DFT results

orthorhombic Al4NAs3 (Amm2), at 4 GPa by PBEsol → a-axis length 3.702 Å, unit cell dimension b 7.540 Å, unit cell dimension c 10.48 Å, mass density 3.934 g/cm^3, average nearest-neighbor distance ⟨dNN⟩ 2.161 Å
K2AlInSb2 (Cm) by HSE06 → calculated bandgap 0.75 eV
tetragonal Hf-Fe-Ag compound Hf5FeAg4 (P4/mmm) by HSE06 (remark: doubtful: the cell isn't fully relaxed) → net magnetic moment μ 0.02 Bohr magnetons per atom
triclinic C4H20Cl6Ir2O6 (P-1), (001) biaxial strain, ε = -0.8% by r2SCAN+D3(BJ) → a-axis length 7.042 Å, unit cell dimension b 7.324 Å, unit cell dimension c 8.604 Å, mass density 3.065 g/cm^3, average nearest-neighbor distance ⟨dNN⟩ 1.287 Å, min. H–1NN distance 0.979 Å [experiment: C4H20Cl6Ir2O6 (P-1): a = 7.144, b = 7.488, c = 8.636 Å (single crystal, 100 K, single-crystal X-ray diffraction, on the paper's own axes)]
cubic perovskite ZrBaO3, (110) biaxial strain, ε = -1% by LDA → hole effective mass (harmonic mean over directions) 1.203 m_e
SnPbTi2O6 (Amm2) by HSE06 → calculated bandgap 2.63 eV
triclinic C10H5ClO3 (P-1), at 6 GPa by r2SCAN+D3(BJ) → a-axis length 3.432 Å, unit cell dimension b 5.444 Å, unit cell dimension c 17.79 Å, mass density 2.109 g/cm^3, average nearest-neighbor distance ⟨dNN⟩ 1.212 Å, min. Cl–1NN distance 1.723 Å
orthorhombic PbSnHgTe3 (lead tin mercury telluride) (Imm2) by PET-OMat-S (machine-learned potential) (remark: without LO-TO splitting) → top zone-centre optical mode 104 1/cm
monoclinic BiSe2 (bismuth selenide) (C2/m), (001) biaxial strain, ε = -0.75% by r2SCAN+D3(BJ) → hole effective mass (harmonic mean over directions) 0.246 m_e, strain energy 1.058 meV atom⁻¹, half-trace of the in-plane stress tensor (compression negative) -0.778 GPa
CH7Ga3O (P-1), -2.4% biaxial strain in the (010) plane by HSE06+D3(BJ) → calculated bandgap 3.64 eV
UCo2Ge2 (I4/mmm), +2.4% biaxial strain in the (001) plane, other dimensions held by PBEsol → average nearest-neighbor distance ⟨dNN⟩ 2.493 Å, min. Ge–1NN distance 2.334 Å, d_max from Ge to its first coordination shell 2.507 Å
TiNb15 (Pm-3m), +0.8% biaxial strain in the (110) plane by PBEsol → V/N 17.5 Å³/atom